At the GGA-PBEsol level, the (100) surface of Cs2CuMnCl6 (space group I4/mmm, no. 139) (10.8 Å thick) shows an ionization potential of 5.6 eV. At the r²SCAN+D3(BJ) level, the (100) surface of Cs2MoOBr5 (space group I4mm, no. 107) (11.2 Å thick) shows a net magnetization of 0.1 μ_B/atom. According to OFR2, Ag substituting for Au in SrAuP (space group P-6m2) (12.5% Ag) has an average DOS within approximately ±0.4 eV of the Fermi level of 0.220 states/eV per atom. According to GGA-PBEsol, Co4Pt5Ni (space group P4/mmm, no. 123) has an average DOS within approximately ±0.4 eV of the Fermi level of 1.200 states/eV per atom, a spin polarisation near the Fermi level of -47.58 % and a maximum site-projected spin moment of 1.902 Bohr magnetons. According to vdW-DF2, a (010) film of BeZnSe2 (slab thickness ca. 8 Å, Miller indices {110} referred to the underlying cubic lattice) has an ionization potential of 5.7 eV. At the SOGGA level, the (110) surface of HfRhCuZn (space group F-43m, no. 216) (4.4 Å thick) (remark: doubtful: it includes the strain energy of another functional's geometry) shows a surface energy of 1.9 J/m². According to GGA-PBEsol, PtAgBi6 (space group R-3, no. 148) has a B_0 of 61 GPa. According to DFT-LDA, the (100) surface of HgZn2S3 (space group Imm2, no. 44) (7.8 Å thick) has an ionization potential of 6.2 eV. According to HSE, the (001) surface of Na2CdSiSe4 (space group I-42m, no. 121) (9.9 Å thick) has a calculated direct band gap of 0.660 eV. At the r²SCAN level, CaIn2Ga2 (space group I4/mmm, no. 139) shows a lattice constant a of 4.588 Å and a cell length c of 11.25 Å. According to optPBE-vdW, a neutral Rh monovacancy (VRh) (site 2 of 3) in Rh3Cu (space group C2/m, no. 12) (supercell of 32 atoms, under copper-rich conditions) (remark: doubtful: it includes the strain energy of another functional's geometry) has a defect formation enthalpy ΔH_f of 1.2 eV. According to r²SCAN, HfRh3Ge2 (space group P63/mmc, no. 194) has an average DOS within approximately ±0.4 eV of the Fermi level of 0.304 states/eV per atom. At the GGA-PBEsol level, Ca at the Y position (CaY) in Mg3Y3PdGa2 (space group P31m, no. 157) (1 of 9 replaced) shows an average DOS within approximately ±0.4 eV of the Fermi level of 0.754 states/eV per atom. According to GGA-PBEsol, Nb3TaC3 (space group Cmcm, no. 63) has an average DOS within approximately ±0.4 eV of the Fermi level of 0.456 states/eV per atom. According to DFT-LDA, BaAgO2 (space group P4/mmm, no. 123) has an average DOS within approximately ±0.4 eV of the Fermi level of 0.258 states/eV per atom. According to HSE, neutral antisite Zr on the Hf sublattice (ZrHf) in Hf3Zr3IrSb2 (space group P31m, no. 157) (27-atom cell, chemical potentials of the pure elements) (remark: doubtful: it includes the strain energy of another functional's geometry) has a defect formation enthalpy ΔH_f of -0.1 eV. According to r²SCAN, the (110) surface of double perovskite NaBa2O6I (5.9 Å thick) has a surface energy of 0.9 J/m². At the SevenNet-l3i5 (machine-learned potential) level, HfTi2C2N (space group I4mm, no. 107) shows a Hill-averaged shear modulus G_H of 162.0 GPa, a polycrystalline Young's modulus (Hill) of 395.9 GPa, a c11 of 456.3 GPa, a c12 of 156.5 GPa, a c13 of 114.2 GPa and a c33 of 456.4 GPa. At the vdW-DF3-opt2 level, the (11-20) surface of Zr2Ni3CuGa2 (space group P3m1, no. 156) (10.2 Å thick) shows an average DOS within approximately ±0.2 eV of the Fermi level of 0.768 states/eV per atom. According to PET-MAD-S 1.6 (machine-learned potential), Y2Pt2In (space group P4/mbm, no. 127) has a c44 of 45.05 GPa, a Poisson's ratio (Voigt–Reuss–Hill average) of 0.335, a longitudinal wave velocity of the polycrystalline aggregate of 3.642 km s⁻¹, an aggregate shear-wave velocity V_S of 1.816 km s⁻¹ and a Debye temperature Θ_D from the average sound velocity of 216.3 K. At the TM level, the (11-20) surface of Ba2Au2SnAs (space group P-6m2, no. 187) (9.2 Å thick) shows an average DOS within approximately ±0.2 eV of the Fermi level of 0.617 states/eV per atom. According to GGA-PBEsol, a (110) film of MgPdAuZn (around 13 angstroms thick, outermost gold swapped out for copper) has a calculated bandgap energy of 0.0 eV. According to SCAN, Sc6As3Sb2Bi (space group C2/m, no. 12) (remark: doubtful: it includes the strain energy of another functional's geometry) has a formation enthalpy of -1.2 eV atom⁻¹. According to HSE, Sc5GaTe4 (space group I4/m) (remark: doubtful: it includes the strain energy of another functional's geometry) has a formation enthalpy of -1.2 eV atom⁻¹. According to optPBE-vdW, the (11-20) surface of Zr2AlN (space group R-3m) (6.4 Å film) has an average DOS within approximately ±0.2 eV of the Fermi level of 0.631 states/eV per atom. At the MACE-MPA-0+D3(BJ) (machine-learned potential) level, As at the S position (AsS) in ordered AgAlS0.5Te1.5 (space group C2, no. 5) (1 of 4 replaced) shows an energy of substitution of 1.8 eV. At the HSE level, neutral antisite Nb on the Sc sublattice (NbSc) in ScNbPd6 (space group P4/mmm, no. 123) (32-atom supercell) shows an average DOS within approximately ±0.4 eV of the Fermi level of 0.525 states/eV per atom. At the r²SCAN level, Mo at the Ti position (Mo(Ti)) in TiV5Pd2 (space group P-4m2, no. 115) (1 of 4 replaced) shows an average DOS within approximately ±0.4 eV of the Fermi level of 1.191 states/eV per atom. At the GGA-PBEsol level, the (101) surface of TbTi2Ga4 (space group I4/mmm, no. 139) (12.6 Å thick) shows a workfunction of 4.4 eV. At the DFT-LDA level, HfPd (space group Cmcm, no. 63) shows an average DOS within approximately ±0.4 eV of the Fermi level of 0.732 states/eV per atom. According to DD-RSH-CAM, Ge at the Si position (GeSi) in zircon (ZrSiO4) (1 of 6 replaced) has a calculated largest eigenvalue gap in the neighborhood of the Fermi level of 8.139 eV and a calculated occupied-unoccupied gap of 8.139 eV. When undoped ZrSiO4 (body-centred tetragonal, I41/amd) is measured, the band gap is 6.5 eV (approximate). According to HISS, double perovskite Ba2ScSbO6 has a calculated largest eigenvalue gap in the neighborhood of the Fermi level of 6.349 eV and a calculated occupied-unoccupied gap of 6.349 eV. Experiment gives Ba2ScSbO6 (Fm-3m) a band gap of 4.2 eV (powder, diffuse reflectance).